Comparing methods with experiment: lattice thermal conductivity at 300 K

δ-AlO(OH) (Pmn21)
- calculated, Boltzmann equation in r²SCAN: 29.25 W/(m K)
- calculated, DFT (r2SCAN): 29 W/(m K)
- calculated, Boltzmann equation in the hybrid HSE06, by the Boltzmann equation in HSE06: 27.5 W/(m K)
- lab: 10.9 W/(m K) (thermal conductivity, polycrystal, 295 K, time-domain thermoreflectance)

Cu3Ti-type Cu3Sn
- calculated, DFT (r2SCAN): 1.9 W/(m K)
- lab: 70.4 W/(m K) (thermal conductivity, orthorhombic Cu3Ti type)

LiAlSi2O6 (C2/c)
- calculated, Boltzmann equation in PET-MAD, on a structure that the potential relaxed and DFT didn't, by the Boltzmann equation in a learned potential: 5.04 W/(m K)
- lab: 5.65 W/(m K) (thermal conductivity, spodumene, 298 K, natural)

Nd2Zr2O7 (Fd-3m)
- calculated, Boltzmann equation in r²SCAN: 1.62 W/(m K)
- calculated, DFT (r2SCAN): 1.7 W/(m K)
- lab: 1.6 W/(m K) (thermal conductivity)
- lab: 1.42 W/(m K) (thermal conductivity, pyrochlore, ceramic, 293 K, approximate value)

NpO2 (Fm-3m)
- calculated, Slack's formula on r²SCAN's elastic constants: 8.8 W/(m K)
- lab: 6.2 W/(m K) (thermal conductivity, 298 K)

YbPO4 (I41/amd)
- calculated, DFT (r2SCAN): 13 W/(m K)
- lab: 11.71 W/(m K) (thermal conductivity, polycrystal, 98% dense, 293 K, from thermal diffusivity and specific heat)

X2-Sc2SiO5
- calculated, Boltzmann equation in r²SCAN: 3.57 W/(m K)
- calculated, Boltzmann equation in the hybrid HSE06, by the Boltzmann equation in HSE06: 3.09 W/(m K)
- calculated, Boltzmann equation in the hybrid HSE06: 3.09 W/(m K)
- calculated, DFT (r2SCAN): 3.6 W/(m K)
- lab: 7.5 W/(m K) (thermal conductivity, monoclinic C2/c, single crystal, 303 K, undoped)

σ-Ta2Al (P42/mnm)
- calculated, DFT (r2SCAN): 22 W/(m K)
- lab: 11.1 W/(m K) (thermal conductivity)

BaAg2SnSe4 (I222)
- calculated, r²SCAN+rVV10: 0.53 W/(m K)
- lab: 0.5 W/(m K) (thermal conductivity, 300 K, total thermal conductivity)

Tl3SbS3 (R3m)
- calculated, DFT (PBEsol): 0.355 W/(m K)
- calculated, DFT (r2SCAN): 0.327 W/(m K)
- lab: 0.42 W/(m K) (thermal conductivity, 300 K)

beta-Li2TiO3 (C2/c)
- calculated, Boltzmann equation in the hybrid HSE06, by the Boltzmann equation in HSE06: 2.72 W/(m K)
- calculated, DFT (r2SCAN): 3 W/(m K)
- calculated, Boltzmann equation in r²SCAN: 3 W/(m K)
- lab: 3 W/(m K) (thermal conductivity, polycrystal, 300 K, laser flash diffusivity and heat capacity)

scheelite-type BaWO4 (I41/a)
- calculated, DFT (PBEsol): 2.163 W/(m K)
- calculated, Slack's formula on PBE's elastic constants: 1.5 W/(m K)
- calculated, DFT (r2SCAN): 2.472 W/(m K)
- calculated, PET-OMAD-S (machine-learned potential): 2.042 W/(m K)
- calculated, Boltzmann equation in r²SCAN: 2.49 W/(m K)
- lab: 3 W/(m K) (thermal conductivity, tetragonal)

chalcopyrite ZnGeP2 (I-42d)
- calculated, Boltzmann equation in PET-MAD, on a structure that the potential relaxed and DFT didn't, by the Boltzmann equation in a learned potential: 39.69 W/(m K)
- calculated, Boltzmann equation in the hybrid HSE06+D3, by the Boltzmann equation in HSE06: 48.74 W/(m K)
- calculated, DFT (PBEsol): 39.9 W/(m K)
- calculated, DFT (r2SCAN): 42 W/(m K)
- calculated, PET-OMAD-S (machine-learned potential): 40.66 W/(m K)
- lab: 0.35 W/(cm K), or 35 W/(m K) (thermal conductivity, chalcopyrite, single crystal)
- lab: 36 W/(m K) (thermal conductivity, chalcopyrite, single crystal)

Ba3ZnTa2O9 (P-3m1)
- calculated, Boltzmann equation in r²SCAN: 4.74 W/(m K)
- calculated, Boltzmann equation in the hybrid HSE06, by the Boltzmann equation in HSE06: 4.27 W/(m K)
- calculated, DFT (r2SCAN): 4.7 W/(m K)
- lab: 3.9 W/(m K) (thermal conductivity, complex perovskite, ceramic)

alpha-MnO2
- calculated, r²SCAN+U: 62 W/(m K)
- lab: 0.65 W/(m K) (thermal conductivity, α, 300 K, n-type, hydrothermally synthesized sample)

famatinite-type Cu3AsSe4
- calculated, DFT (r2SCAN): 4.2 W/(m K)
- lab: 1.92 W/(m K) (thermal conductivity, 298 K)
- lab: 1.9 W/(m K) (thermal conductivity, 300 K)